| Crystal | Space group | System | Method | Remark | Result | experimental value |
|---|---|---|---|---|---|---|
| orthorhombic Fe6SnPb5 | No. 44 | - | DFT-PBEsol | - | formation energy 0.3 eV per atom | - |
| tetragonal LaGe2TaO8 | No. 82 | - | r2SCAN+D3(BJ)-ATM | - | hole mass (harmonic mean over directions) 1.386 m_e | - |
| SrHfNbVO8 | Cm | - | DFT-r2SCAN | doubtful | hole mass (harmonic mean over directions) 2.473 m_e | - |
| monoclinic Sn2HgO2Cl2 | No. 12 | - | DFT (LDA) | doubtful | hole mass (harmonic mean over directions) 1.123 m_e | - |
| monoclinic Ba6S5Te | No. 12 | +2.25% shear, axes [001] and [010] | DFT-HSE06 | - | computed band gap 2.8 eV | - |
| Ta4Nb3 | P6/mmm | - | PET-OMat-S (machine-learned potential) | - | volume 19 Å³ per atom | - |
| tetragonal MnCo2Al3 | No. 123 | - | DFT-r2SCAN | doubtful | volume 12 Å³ per atom | - |
| monoclinic Cs3KRb2Au3Br3 | No. 8 | - | PET-MAD-S 1.6 (machine-learned potential) | - | formation energy -1.2 eV per atom | - |
| Rb3YBr6 | R-3 | on the lattice of Rb3ScBr6 | DFT-r2SCAN | - | computed band gap 5.0 eV | - |
| rhombohedral NiMoF6 | No. 148 | - | DFT-HSE06 | - | lattice constant a 5.208 Å; lattice constant c 13.90 Å; density 4.097 g/cm³; mean distance to the nearest neighbour 1.958 Å | - |
| B19 TiPt | Pmma | - | MEAM (force field) | - | volume 16 Å³ per atom | TiPt (Pm-3m): volume = 16.26 Å³/atom (diffraction) |
| ScInAl2N4 | P-4m2 | at 2.5 GPa | DFT-r2SCAN | - | lowest optical phonon at the zone centre (negative if imaginary) 118.6 cm⁻¹ | - |
| tetragonal Au2PtIn | No. 139 | - | PET-MAD-S 1.6 (machine-learned potential) | - | lowest optical phonon at the zone centre (negative if imaginary) 50.61 cm⁻¹ | - |
| rhombohedral ScCd3AlO6 | No. 160 | - | evGW0@PBEsol | - | computed smallest direct gap 1.934 eV | - |
| orthorhombic HfO2 | No. 29 | - | DFT-r2SCAN | - | lowest optical phonon at the zone centre (negative if imaginary) 122.0 cm⁻¹; mean lattice thermal conductivity at 300 K 10.98 W/(m K); mean lattice thermal conductivity at 300 K with a single isotope of each element 11.01 W/(m K) | HfO2 (monoclinic, P21/c): thermal conductivity = 1.14 W/(m K) |
| MgZnHgO3 | P2/m | - | DFT-PBEsol | without LO-TO splitting | highest zone-center phonon 676 cm⁻¹ | - |